Computed values

Compound	Symmetry	Case	expt.	Method	Remark	net magnetization [μB/atom]
HgFe	#123	-	-	DFT (PBEsol)	not the ground state	0.00
Mn2AlZn	#123	-	-	r2SCAN+SOC	-	1.55
MnTiVO4	Cm	-	-	r2SCAN meta-GGA	not the ground state	1.03
CoCu3Ni4	#123	-	-	DFT (PBEsol)	-	0.37
Mn4Fe2GeSi	#115	-3.6% (001) biaxial strain	-	DFT-LDA	-	0.54
IrNi3Cu2	#164	-	-	DFT (PBEsol)	-	0.24
Mn5NiCu4	P3m1	-	-	DFT (PBEsol)	not the ground state; doubtful: the run may have ended in a false, metastable or unconverged electronic or spin state	0.33
MnPd5Si	#123	+3.6% equibiaxial strain in (001), other strain components zero	-	DFT (PBEsol)	-	0.59
CoPd	#166	9 GPa	CoPd (alloy, Fm-3m) at ambient pressure: saturation moment per atom = 1.165 μB (magnetic induction)	PBEsol+SOC	-	1.06
Fe3Ni5	#123	-	-	r2SCAN meta-GGA	-	1.47
HfFePd6	#123	-	-	WC	-	0.55
Pd4Co4Si3Ge	Pm	-	-	HSE06 hybrid DFT	-	0.50
TaMnNi2	P4/mmm	-	-	HSE06 hybrid DFT	-	0.47
Ta2ReS4Se2	#156	-	-	r2SCAN+D3(BJ)	doubtful: a missing or small moment may come from starting with too little spin, or none	0.07
LaCeMn2Al6	Fm-3m	-	-	DFT (PBEsol)	doubtful	0.07
NbMnNi2	I4/mmm	on the lattice of MoMnNi2	-	r2SCAN+rVV10	-	0.66
MnCo3Pt2Ni2	#115	8 GPa	-	HSE06 hybrid DFT	-	1.52
Ni2MnSb	#221	-2.4% (001) biaxial strain	unstrained Ni2MnSb (L2_1, Fm-3m): saturation moment per atom = 0.88 μB	DFT (PBEsol)	-	1.05
Mn2AlB2 MAB phase	Cmmm	+2% uniaxial strain along [001]	-	HISS	doubtful: the cells may be in different spin or electronic states, so their differences needn't come from the stated change	1.17
Pu2Rh2In	P4/mbm	+4.5% shear strain between [110] and [001]	-	HSE06 hybrid DFT	-	2.00
Y2TiCoSi2	#115	-	-	WC	-	0.00
UB2C	#166	-	-	DFT (PBEsol)	-	0.39
Mn2Fe2Co3	#8	-	-	DFT (PBEsol)	-	1.65
MnPd2Ga	Fm-3m	-	-	TM	-	1.03
AuCu3-type USn3	-	-	-	PBEsol+SOC	not the ground state; doubtful	0.22
Zr2TaMn3	#123	ε = +1.6% along [001], all other strain components zero	-	r2SCAN meta-GGA	-	0.91
Co2Ag2Cu3	#160	-	-	r2SCAN meta-GGA	-	0.53
Ag2Cu2O3	#141	-	-	mBEEF	doubtful	0.29
MoCu3RuNi3	#38	-	-	DFT (PBEsol)	-	0.13
CoIn	#12	-	-	r2SCAN meta-GGA	-	0.76
Li4NiN2	#71	-	-	optB86b-vdW	not the ground state	0.27
Co5Ge3	#65	-	-	DFT (PBEsol)	-	0.09